O₄TaW [Cmmm] by PBE => average volume per atom 11.7 Å³ per atom
As₄Mg₃Pd₃ [P4̄3m], +1.6% uniaxial strain along [111] by MACE-MPA-0 (machine-learned potential) => strain energy -0.882 meV per atom, uniaxial stress (tension positive) -0.701 GPa
Ag₂O₂Pb [C2/c], -3% uniaxial strain along [100], other dimensions held by WC => conduction-band effective mass 0.42 m_e
CoAl7 [Pmmm], +1.5% biaxial strain in the (001) plane by PBE => average volume per atom 15.3 Å³ per atom
CoRh [R3̄m], +3% biaxial strain in the (0001) plane by PBE => calculated VBM–CBM gap 0.00 eV
AsMn₂ [P6̄2m], on the lattice of Mn2P by optB86b-vdW => average DOS within approximately ±0.2 eV of the Fermi level 0.946 states/eV per atom, DOS spin polarization near E_F 50.62 %, maximum local spin moment 2.542 Bohr magnetons [experiment: unstrained AsMn2 (phase not stated): ordered moment 3.5 μB (for Mn, site II, neutron diffraction)]
Ga5Al3N8 [Cm], +2% uniaxial strain along [001] by PET-OMat-S (machine-learned potential) => average volume per atom 11.4 Å³ per atom
ordered K₁.₅Li₀.₅O [Pn3̄m], at 12 GPa by r2SCAN => lattice parameter a 5.730 Å, mass per unit volume 2.758 g/cm^3, avg. NN distance r_NN 2.481 Å, shortest Li nearest-neighbour distance 2.481 Å, largest Li–ligand distance in the first coordination shell 2.481 Å, volume change -18.38 %
AsGaInN [P3m1] by PBEsol (remark: without LO-TO splitting) => top zone-centre optical mode 538 cm^-1
La₂SSe₂ [P6̄m2], -1.5% biaxial strain in the (10-10) plane, other dimensions held by LDA => strain energy 6.015 meV per atom, mean biaxial stress (tension positive) -1.884 GPa
ordered ZrSe₁.₅Te₀.₅ [P3m1], on the lattice of W2Se3Te by PBE+D3(BJ) => average DOS within approximately ±0.2 eV of the Fermi level 0.682 states/eV per atom
GeI₃Tl [R3m] by r2SCAN => m_h* (harmonic average over directions) 0.188 m_e
Co3Pd [Imm2], no spin by PBEsol => average volume per atom 11.2 Å³ per atom
O₆PbSrTi₂ [P4/mmm], +1% biaxial strain in the (001) plane by PBE => average volume per atom 12.5 Å³ per atom
TaNbC2 [Pmm2] by PBE => average volume per atom 11.6 Å³ per atom
Pb2ZrNbO6 [P4mm] by MACE-MPA-0 (machine-learned potential) => bulk modulus B_0 118 GPa
zinc-blende AlAs [F-43m], -3% biaxial strain in the (001) plane by r2SCAN (remark: without LO-TO splitting) => top zone-centre optical mode 377 cm^-1 [experiment: unstrained AlAs (zinc blende, F-43m): highest zone-centre phonon 363 cm⁻¹ (Raman)]
CsAg2I3 [Cmcm] by PBEsol => wavenumber of the lowest-lying optical phonon at the Brillouin zone centre (negative if imaginary) 16.77 cm^-1
GaN₂Y [P3m1] by HSEsol => calculated VBM–CBM gap 2.04 eV
CdO₃Si [Imm2] by r2SCAN => m_h* (harmonic average over directions) 0.873 m_e
KCuTiN2 [P-4m2] by PET-OMAD-S (machine-learned potential) => wavenumber of the lowest-lying optical phonon at the Brillouin zone centre (negative if imaginary) 85.10 cm^-1
Ga₂N₃Sc [P3m1] by vdW-DF-cx => average volume per atom 12.6 Å³ per atom
InGaPAs [Cm] by PET-OMat-S (machine-learned potential) => average volume per atom 25.0 Å³ per atom
MoSiY [P4/nmm] by PBEsol => wavenumber of the lowest-lying optical phonon at the Brillouin zone centre (negative if imaginary) 133.1 cm^-1